wurtz-stannite Li2CdGeO4: calculated and measured properties

Volume: calculated: DFT (r2SCAN) 11.6 Å³/atom; DFT-PBEsol 11.64 Å³/atom; MACE-MPA-0 (machine-learned potential) 12.31 Å³/atom; r2SCANh 11.52 Å³/atom; r2SCAN+rVV10 11.44 Å³/atom; HSEsol 11.36 Å³/atom; DFT-PBE 12.12 Å³/atom; DFT (LDA) 11.26 Å³/atom; hybrid DFT (HSE06) 11.7 Å³/atom | lab: 11.65 Å³/atom (diffraction)